compound & space group & system & functional & remark & result & observed \\
\hline
rhombohedral K2ScTlCl6 & R3 & ordered, space group R3, 20% unlike pairs & HSE06 hybrid DFT & - & relative energy taking the R3 atomic ordering with 100% unlike-species pairs as zero -1.326 meV atom⁻¹ & - \\
rhombohedral Pb2Zn2S3Se & R3m & - & HSE06 hybrid DFT & - & calculated bandgap energy 0.52 eV & - \\
monoclinic Bi2O5 & C2/c & - & MACE-MPA-0 (machine-learned potential) & - & volume per atom 14.4 A^3/atom & - \\
orthorhombic CdSnZn2O4 & Imm2 & - & HSE06+D3(BJ) & doubtful: it includes the strain energy of another functional's geometry & ΔE_f -1.03 eV/atom & - \\
monoclinic Ta4Pd3Au & Pm & biaxial ε_∥ = +0.5%, (100) plane & r2SCAN+SOC & - & electronic DOS in a window of about ±0.2 eV centered on the Fermi energy 0.622 states/eV per atom & - \\
monoclinic Mn3IrRhSe8 & Cm & - & HSE12s & not the ground state & magnetization M 0.85 Bohr magnetons per atom & - \\
tetragonal PdNi2Si6 & I4/mmm & - & MS2 & - & calculated bandgap energy 0.00 eV & - \\
orthorhombic Hf2ZnAl & Pmmm & - & r2SCAN meta-GGA & - & ρ 10.27 g/cm3; average nearest-neighbour interatomic distance 2.915 angstrom; a-axis lattice constant 3.019 angstrom; lattice parameter b 3.968 angstrom; lattice parameter c 6.067 angstrom; mean distance d_avg of the 12 nearest atoms from the Hf site 2.954 angstrom & - \\
triclinic Cd3Hg5O8 & P1 & external pressure of 2 GPa & rev-vdW-DF2 & - & conduction-band effective mass 1.83 m_e & - \\
C16H8Se3 & P212121 & - & rVV10 & - & ΔE_f 0.07 eV/atom & - \\
antiperovskite Ca3SnO & Pm-3m & - & optB88-vdW & - & volume per atom 22.3 A^3/atom & volume = 22.59 Å³/atom (diffraction) \\
monoclinic Li2MnZrSe4 & P2/m & ferromagnetic & DFT (PBEsol) & - & calculated bandgap energy 0.00 eV & - \\